Simulation summary

As measured, InSe (P63/mmc) has a = 4, c = 16.62 Å (powder, X-ray diffraction). We ran r2SCAN+rVV10 on β-indium monoselenide and found that its a is 4.016 Å and its unit-cell edge length c is 17.02 Å.
We ran r2SCAN on Ni substituting for Pd (site 1 of 7) in Mo3Pd13 (Amm2) (1 in 26) and found that its a is 7.638 Å, its lattice parameter b is 7.887 Å, its unit-cell edge length c is 7.860 Å, its mean distance between the dopant and its 12 nearest neighbours is 2.720 Å and its volume change per atom is -0.801 %.
We ran PBEsol on Mn_Co (site 1 of 2) in tetragonal Co₄NiSi₁₀ (I4/mmm) (with 12.5% manganese) and found that its a is 3.765 Å, its unit-cell edge length c is 26.73 Å, its mean distance between the dopant and its 8 nearest neighbours is 2.314 Å and its volume change per atom is 0.662 %.
When Se_As (site 5 of 8) in monoclinic ordered In₀.₁₂₅Ga₀.₃₇₅Al₀.₅As (Cm) (sublattice concentration 1/24) is calculated with r2SCAN, the a is 7.050 Å, the lattice parameter b is 4.069 Å, the unit-cell edge length c is 26.51 Å, the mean distance between the dopant and its 4 nearest neighbours is 2.566 Å and the volume change per atom is 0.776 %.
We ran r2SCAN on Ni_Nb (12-fold site) in orthorhombic Nb₂B₃ (Cmcm) (with 12.5% nickel) and found that its a is 3.339 Å, its lattice parameter b is 19.32 Å, its unit-cell edge length c is 3.101 Å, its mean distance between the dopant and its 12 nearest neighbours is 2.468 Å and its volume change per atom is -0.755 %.
We ran r2SCAN on Ag_Au (8-fold site) in monoclinic Sr₃Au₃Al₂ (P2₁/m) (sublattice concentration 1/12) and found that its a is 4.581 Å, its lattice parameter b is 15.26 Å, its unit-cell edge length c is 6.359 Å, its mean distance between the dopant and its 2 nearest neighbours is 2.858 Å and its volume change per atom is 0.636 %.
Experimentally, BaNbO3 (Pm-3m) has a = 4.093 Å (perovskite, second of two samples, powder diffraction). We ran r2SCAN on cubic perovskite BaNbO3 (Pm-3m) and found that its a is 4.099 Å, its ρ is 6.708 g cm⁻³, its ⟨dNN⟩ is 2.219 Å and its mean separation ⟨d⟩ between niobium and its 6 closest neighbors is 2.050 Å.
When Na_Ca in orthorhombic Ca₂Rh₃CuSb₄ (C222) (sublattice concentration 1/6) is calculated with r2SCAN, the a is 6.382 Å, the lattice parameter b is 6.386 Å, the unit-cell edge length c is 10.51 Å, the mean distance between the dopant and its 18 nearest neighbours is 3.521 Å and the volume change per atom is 0.025 %.